DFT results

Compound & Symmetry & Case & experiment & Theory & Result \\
\hline
AgBi3 & Imm2 & (031) surface & - & r2SCAN+D4 & surface energy per unit area 0.42 J m⁻² \\
BPd$_{3}$Yb & Pm$\bar{3}$m, no. 221 & - & - & r2SCAN meta-GGA & crystallographic density D$_{x}$ 10.70 g/cc; formation energy with respect to competing phases 148 meV/atom; E$_{coh}$ 4.71 eV atom⁻¹; total DOS at the Fermi energy 1.55 per eV per atom \\
AgC3ON3 & Pbca & (001) surface & - & r2SCAN meta-GGA & VBM depth below vacuum 5.93 eV \\
KNaSi2O5 & P21/c & - & - & HSE06 hybrid DFT & calculated band-gap energy 6.42 eV \\
A-site-ordered perovskite Cu$_{3}$Fe$_{4}$O$_{12}$Sm & - & - & volume 10.03 Å³/atom (100 K, diffraction) & r2SCAN meta-GGA & mean atomic volume 9.7 A^3/atom \\
BaO$_{3}$Ta & Pm$\bar{3}$m, no. 221 & - & - & r2SCAN meta-GGA & shear modulus of elasticity 100 GPa; E-modulus 256 GPa \\
Mg$_{2}$O$_{4}$Zr & C2/m, no. 12 & Li$_\text{i}$ center & - & r2SCAN, against HSE06's band edges & depth of the donor charge transition level from the CBM 1.07 eV; ionization energy of the deepest defect level, measured from the nearer band edge 1.07 eV \\
C$_{2}$MoU & Pnma, no. 62 & (111) surface & - & DFT (PBEsol) & E$_{vac}$ − E$_{F}$ 3.58 eV \\
CrMg$_{2}$N$_{3}$ & Cmc2$_{1}$, no. 36 & - & - & r2SCAN+rVV10 & crystallographic density D$_{x}$ 3.46 g/cc; formation energy with respect to competing phases 28 meV/atom; E$_{coh}$ 4.52 eV atom⁻¹ \\
SSb$_{2}$Se$_{2}$ & R$\bar{3}$m, no. 166 & - & SSb2Se2 (alloy, Pnma): band gap 1.25 eV (nanostructure, optical absorption) & HSE06 hybrid DFT & calculated band-gap energy 0.16 eV \\
CuCd2AlS4 & I-42m & - & - & HSE06 hybrid DFT & E$_{f}$ -0.86 eV atom⁻¹ \\
Li$_{9}$Pd$_{3}$Sr & C2/m, no. 12 & - & - & r2SCAN+rVV10 & total magnetic moment per atom 0.00 μ_B/atom \\
C$_{5}$HfZr$_{5}$ & C2/m, no. 12 & spin-paired calculation & - & r2SCAN meta-GGA & crystallographic density D$_{x}$ 7.41 g/cc; E$_{coh}$ 7.56 eV atom⁻¹; total DOS at the Fermi energy 0.323 per eV per atom \\
wurtzite CdTe & P6$_{3}$mc, no. 186 & P$_\text{i}$ center & - & r2SCAN, against HSE06's band edges & depth of the donor charge transition level from the CBM 1.08 eV; acceptor charge transition level referenced to the VBM 1.10 eV; ionization energy of the deepest defect level, measured from the nearer band edge 0.47 eV \\
In15SnO24 & R-3 & - & - & r2SCAN meta-GGA & bulk modulus K 166 GPa \\
AgNb$_{8}$Rh$_{23}$ & P4/mmm, no. 123 & - & - & r2SCAN meta-GGA & mean atomic volume 14.6 A^3/atom \\